DFT results

Li3TaO4 [P2/c], Mg substituting for Li (site 3 of 3), 1 in 12
functional: LDA
remark: doubtful: it includes the strain energy of another functional's geometry
substitution energy: 1.07 eV

TiAl2 [Pmmn]
functional: SevenNet-0 (machine-learned potential)
remark: doubtful: it relaxed to a cell whose proportions differ from the given one's by over 8%
mean atomic volume: 16.4 A^3/atom
observed: TiAl2 (Cmmm): volume = 16.09 Å³/atom (diffraction)

LuSbI6 [C2]
functional: LDA
theoretical energy band gap: 2.44 eV

Fr2SnI4, (100) thin film, film thickness ~12 Å, plane indexed on the ordered lattice
functional: SCAN+rVV10
CBM depth below vacuum: 3.35 eV

hexagonal GST-147 [P-3m1], Pt_Sb (site 1 of 2), 1 in every 16 substituted
functional: LDA
remark: doubtful: it includes the strain energy of another functional's geometry
substitution energy: 0.36 eV

Cd6Te5Se [Cm]
functional: r²SCAN
m_e*: 0.09 m₀

WZ aluminum arsenide, (11-20) surface plane, 10.0 Å thick film
functional: rSCAN
remark: doubtful: it includes the strain energy of another functional's geometry
E_surf: 0.77 J/m^2

Hg5Se3Te2 [Imm2], (100) surface plane, 8.9 Å thick film
functional: HSE06
remark: doubtful: the cells may differ in a second way, such as a distortion that only some of them made, so their differences needn't come from the stated change
CBM depth below vacuum: 4.32 eV

Pd14ZnAs [Amm2], Cu substituting for Pd (site 1 of 7), 1 in 28
functional: r²SCAN+SOC
remark: doubtful: it includes the strain energy of another functional's geometry
substitution energy: -0.17 eV

Ca4Rh3H12 [Im-3m], N_H (1-fold site), 1 in every 24 substituted
functional: HSE06
remark: doubtful
density of states within about 0.4 eV of the Fermi energy: 0.072 states/eV per atom

RhPd [P3m1]
functional: optB88-vdW
theoretical energy band gap: 0.00 eV

Rb6Ag3Cr3Se2Cl16 [P1], far pair
functional: PBEsol
remark: doubtful
theoretical width of the largest electronic gap close to E_F: 0.351 eV

DyS [Fm-3m]
functional: r²SCAN
remark: not the ground state
total magnetic moment per atom: 2.22 μB per atom

W2Ni3IrCo2 [Pm]
functional: MACE-MPA-0 (machine-learned potential)
transverse acoustic velocity v_T in polycrystalline form: 2.936 km/s
elastic-constant Debye temperature T_D: 422.5 K

NiAgCu2 [I4/mmm], (100) surface plane, 9.3 Å thick film
functional: PBEsol
density of states within about 0.2 eV of the Fermi energy: 0.576 states/eV per atom

SrZrPd2 [P4/mmm]
functional: PBEsol
mean atomic volume: 21.4 A^3/atom